DFT results

mBJ gives cubic BaPbTiSnO6 (F-43m) (-1.2% uniaxial deformation along [001]) a calculated band gap of 3.19 eV.
GGA-PBE gives MnFePt2Ni4 (C2/m) (+1.5% uniaxial strain along [001]) a calculated band gap of 0.00 eV.
LDA gives zinc-blende cadmium(II) sulfide (F-43m) a calculated band gap of 1.15 eV. As measured, it has a band gap of 2.4 eV (zincblende, 300 K, direct).
HSE06@PBE gives MgZnO2 (R3m) (+1.5% biaxial strain in the (0001) plane) a calculated band gap of 3.29 eV. In experiments on MgZnO2 (alloy, P63mc), the band gap is 4.5 eV (film).
HSE gives orthorhombic BaCa2As2 (Cmc21) a calculated band gap of 1.28 eV.
rev-vdW-DF2 gives trigonal Sn3Si2C3 (P3m1) a calculated band gap of 0.00 eV.
HSEsol gives Zr3TiSe8 (P-43m) a calculated band gap of 1.04 eV.
HSE predicts that tetragonal Ba2ZnH6 (I4/mmm) (same cell size and shape as Pb2ZnH6) has a calculated band gap of 1.58 eV.
GGA-PBE predicts that monoclinic HfWMo2N4 (C2/m) (under biaxial strain of +1% in the (001) plane) has a calculated band gap of 0.00 eV.
GGA-PBE predicts that hexagonal KSn2BiF2 (P-6m2) (at 2 GPa) has a calculated band gap of 0.00 eV.
GLLB-SC predicts that rhombohedral Cd2SeTe (R3m) (under biaxial strain of +1% in the (0001) plane) has a calculated band gap of 0.86 eV.
LDA predicts that orthorhombic AgAlSeS (I212121) (under biaxial strain of -3% in the (001) plane) has a calculated band gap of 1.39 eV.
r²SCAN predicts that Pb2ZrSnO6 (P4/mmm) (at 8 GPa) has a calculated band gap of 2.98 eV.
HSEsol gives orthorhombic In3Au2AlSb6 (C222) a calculated band gap of 0.00 eV.
GGA-PBE gives tetragonal Li2Sn5 (P4/mbm) a calculated band gap of 0.00 eV.
GGA-PBEsol gives hexagonal RhCo4Ag (P-6) a calculated band gap of 0.00 eV.